Calculated properties

We ran PBEsol on BCaIr2P (I4mm) and found that its electronic density of states near the Fermi level (within about 0.2 eV) is 0.264 states/eV per atom, its Voigt–Reuss–Hill shear modulus is 99.01 GPa, its Hill-averaged Young's modulus is 229.1 GPa, its second-order elastic constant C11 is 346.4 GPa, its second-order elastic constant C12 is 155.7 GPa and its second-order elastic constant C13 is 48.09 GPa.
When NiSn2 (Fm-3m) is calculated with HSE06, the longitudinal sound velocity v_l (polycrystalline) is 4.173 km/s, the transverse wave speed c_T in a polycrystalline solid is 2.106 km/s and the Debye temperature from elastic constants is 259.3 K.
We ran PBEsol on Y2Co2Te (P-6m2) (remark: without LO-TO splitting) and found that its highest-frequency Γ mode without LO–TO splitting is 235 cm⁻¹.
When BaBi2O4 (barium bismuth oxide) (C2/m) (at 4.5 GPa) is calculated with r2SCAN+D3(BJ), the lowest zone-centre optic mode frequency (negative when imaginary) is 44.20 cm⁻¹.
We ran PBEsol on the Pd-Cd-In compound Pd9Cd2In (P-3m1) and found that its electronic density of states near the Fermi level (within about 0.4 eV) is 0.856 states/eV per atom, its Voigt–Reuss–Hill shear modulus is 39.20 GPa, its Hill-averaged Young's modulus is 109.2 GPa, its highest zone-center phonon frequency of the computed cell is 207.4 cm⁻¹, its energy relative to the composition-weighted average of Pd3In and Pd3Cd in their Pm-3m forms is 1.652 meV atom⁻¹ and its Poisson's ratio from the Hill-averaged bulk and shear moduli is 0.393.
When diarsenic triselenide (As2Se3) (Pnma) (on the lattice of As2S3) is calculated with rVV10, the lowest zone-centre optic mode frequency (negative when imaginary) is 16.79 cm⁻¹.
We ran r2SCAN on NiZnSi (nickel zinc silicide) (Pmmm) and found that its electronic density of states near the Fermi level (within about 0.2 eV) is 0.400 states/eV per atom and its mean Fermi velocity ⟨v_F⟩ is 6.731 10⁵ m/s.
When CSeTiZr (R3m) is calculated with PET-OMat-S (machine-learned potential), the bulk modulus B is 154 GPa.
We ran r2SCAN-L on TiVGe (titanium vanadium germanide) (I4/mmm) (remark: doubtful: it includes the strain energy of another functional's geometry) and found that its E_form is -0.56 eV atom⁻¹.
We ran PBEsol on Sr2Ge4Te5S (C2/m) (remark: doubtful) and found that its direction-averaged optical dielectric constant is 25.55 and its long-wavelength refractive index n_∞ averaged over polarisation directions is 5.055.
When cadmium aluminum selenide (CdAl2Se4) (Cccm) is calculated with HSE06, the V/N is 24.3 Å³ per atom. In experiments on CdAl2Se4 (I-4), the volume is 25.20 Å³/atom (diffraction).
When K2Pd2PtTe4 (potassium palladium platinum telluride) (C2/m) is calculated with r2SCAN, the effective mass of electrons is 0.48 m_0.
We ran PET-OMat-S (machine-learned potential) on Ti3AgN (P63/mmc) (remark: without LO-TO splitting) and found that its highest-frequency Γ mode without LO–TO splitting is 797 cm⁻¹.
When MgLuScIn (F-43m) (on the lattice of MgLaScIn) is calculated with r2SCAN+rVV10, the electronic density of states near the Fermi level (within about 0.2 eV) is 0.769 states/eV per atom and the mean Fermi velocity ⟨v_F⟩ is 3.525 10⁵ m/s.
When BaSr3AsBiO (I4mm) is calculated with PBEsol, the V/N is 30.1 Å³ per atom.
When Al3AsNP (P3m1) (+1% uniaxial strain along [1-100]) is calculated with PET-OMAD-S (machine-learned potential), the V/N is 17.6 Å³ per atom.